Calculated properties

Compound; Symmetry; Case; Method; Remark; Computed band gap [eV]; measured
NbRu2Al; Fm-3m; +0.8% uniaxial strain along [001]; DFT-HSE06; doubtful; 0.26; -
InLuSe2; R3m; -; HISS; -; 1.22; -
Al2CuNi; I-4m2; -; DFT-HSE06; -; 0.00; -
AsCsMg2NaP; Imm2; -; MS2; -; 1.35; -
ordered Ga0.4Al0.6P; R3m; at p = 4 GPa; DSH; -; 2.26; -
GeBi2Te4; R-3m; -; DD-PBE0+SOC; doubtful: the gap is so narrow that the bands may be crossed or inverted; 0.07; band gap 0.2 eV
AlBa2NbO6; Fm-3m; uniaxial strain ε = +2% along [111]; M06-SX; -; 4.98; -
CdHgSe4Zn2; P3m1; -; DFT-HSE06; -; 1.06; -
ordered Mg0.5Zn0.5Sr; Fm-3m; -; DFT-r2SCAN; -; 0.00; -
AsClTe; P63mc; -; DD-r2SCANH; -; 1.81; -
AgSc2In; P4/mmm; -; DFT (LDA); -; 0.00; -
ordered InTe0.75S0.25; Pm; -; DFT-r2SCAN; doubtful: it relaxed to a cell whose proportions differ from the given one's by over 8%; 0.96; -
C2GaGeNb4; P-6m2; -; DFT-PBEsol; -; 0.00; -
CaO6Ta2; P4/mmm; -; DD-RSH-CAM; -; 4.37; CaO6Ta2 (phase not stated): band gap 4.0 eV
ordered In0.4Ga0.6N; I-4m2; -; DFT-r2SCAN; -; 0.81; In0.4Ga0.6N (alloy, P63mc): band gap 2.05 eV (film, optical transmission)
NaO3RbTi; Cmcm; -; r2SCANh; -; 5.02; -